First-principles data

compound, space group, case, method, calculated band gap E_g [eV], experiment
BaSr3AsSe2I, Pm, -, B3LYP, 1.7, -
Ga4P3N, Cm, -, r2SCAN, 0.0, -
CdH2O2, Cm, +3% (001) biaxial strain, HSE06, 3.4, "CdH2O2 (P-3m1): band gap 4.45 eV (nanostructure, 40 nm, optical absorption)"
Zn5S2SeTe2, R3m, +1.5% uniaxial strain along [1-100], r2SCAN, 0.8, -
Ce4Ge3Mn4Si, I4mm, pressurized to 5 GPa, HSE06, 0.0, -
Cs2NaLi3F6, C2, -, r2SCAN, 7.8, -
BiLuO8V2, I-4, -, HSE06, 3.8, -
Cu2Zn3, P-3m1, constrained to the Cu2Al3 lattice, optB88-vdW, 0.0, -
NbSc2Si2V, P-4m2, -, HSE03, 0.0, -
As6SiSn5, Cm, -, HSE06+D3(BJ), 0.7, -
MoS5TeV2, P3m1, -, N12, 0.0, -
Cu3Sn, Pm-3m, -, LDA (VWN), 0.0, "Cu3Sn (phase not stated): band gap 0 eV (a metal, no gap)"